Li3YIn4 in Fmm2, No. 42
functional: r²SCAN
net magnetic moment μ: 0.0 μ_B/atom

HfMn2 in P63/mmc, No. 194
functional: r²SCAN
net magnetic moment μ: 0.0 μ_B/atom

Nb3Rh in Pm-3n, No. 223
functional: r²SCAN
net magnetic moment μ: 0.0 μ_B/atom

La4Cu2F in I4/mmm, No. 139
functional: r²SCAN
net magnetic moment μ: 0.0 μ_B/atom

WTeS in P-3m1, No. 164
functional: r2SCAN+rVV10
net magnetic moment μ: 0.0 μ_B/atom

Fe4CoSiB2 in I4/mcm, No. 140
functional: r²SCAN
net magnetic moment μ: 1.3 μ_B/atom
measured: Fe4CoSiB2 (alloy, tetragonal Cr5B3 type, I4/mcm): saturation moment per atom 0.905 μB (5 K, SQUID magnetometry)

Zn2SnSiAs4 in I-4, No. 82
functional: r2SCANh
net magnetic moment μ: 0.0 μ_B/atom

Sr3Mg7Ga4 in Immm, No. 71
functional: r²SCAN
net magnetic moment μ: 0.0 μ_B/atom

Zr7N8 in P-1, No. 2
functional: r2SCAN+rVV10
net magnetic moment μ: 0.0 μ_B/atom

CuZn2AlSe4 in I-42m
functional: r2SCANh
net magnetic moment μ: 0.0 μ_B/atom

Y4Al2O9 in P21/c
functional: r2SCAN0
net magnetic moment μ: 0.0 μ_B/atom

Ca3Zr2O7 in Cmcm
functional: PBE0
net magnetic moment μ: 0.0 μ_B/atom

Ag2SiTeS2 in Cmc21, No. 36
functional: HSE06+D3
net magnetic moment μ: 0.0 μ_B/atom

Dy2Sc in P63/mmc, No. 194
functional: optB86b-vdW
remark: 4f moments left out
net magnetic moment μ: 0.0 μ_B/atom

CaY3Ag4 in P4/mmm, No. 123
functional: r2SCAN+rVV10
net magnetic moment μ: 0.0 μ_B/atom

TiSn2O4 in P42/mbc
functional: r2SCAN0
net magnetic moment μ: 0.0 μ_B/atom

Zr4ZnSi in P4/mcc, No. 124
functional: r²SCAN
net magnetic moment μ: 0.0 μ_B/atom

CaHfN2 in R-3m, No. 166
functional: r2SCANh
net magnetic moment μ: 0.0 μ_B/atom

PtSn4 in Ccce, No. 68
functional: r2SCAN+rVV10
net magnetic moment μ: 0.0 μ_B/atom

TlAs3O8 in P-3, No. 147
functional: HSEsol
net magnetic moment μ: 0.0 μ_B/atom

Na2SO4 in Fd-3m, No. 227
functional: r²SCAN
net magnetic moment μ: 0.0 μ_B/atom

CaNi2Cu3 in Cmmm
functional: r²SCAN
net magnetic moment μ: 0.0 μ_B/atom

V12AuGa3 in Pmmm, No. 47
functional: r²SCAN
net magnetic moment μ: 0.0 μ_B/atom

CoCu3Al6 in P3m1
functional: r²SCAN
net magnetic moment μ: 0.0 μ_B/atom

Bi3AsS3 in R3m, No. 160
functional: r2SCAN+D4
net magnetic moment μ: 0.0 μ_B/atom

2H-WTe2 in P63/mmc
functional: rev-vdW-DF2
net magnetic moment μ: 0.0 μ_B/atom

VAlB4 in P6/mmm, No. 191
functional: r²SCAN
net magnetic moment μ: 0.0 μ_B/atom

MgCoZr(PO4)3 in R3c, No. 161
functional: r2SCAN+U
net magnetic moment μ: 0.0 μ_B/atom

stannite-type Cu2CdSnS4
functional: HSE
net magnetic moment μ: 0.0 μ_B/atom

rock-salt LaSb in Fm-3m, No. 225
functional: r²SCAN
net magnetic moment μ: 0.0 μ_B/atom

Ru2MnAl in Fm-3m, No. 225
functional: r²SCAN
net magnetic moment μ: 0.0 μ_B/atom

FeSi-type CrSi
functional: r²SCAN
remark: the magnetic order is undecided
net magnetic moment μ: 0.3 μ_B/atom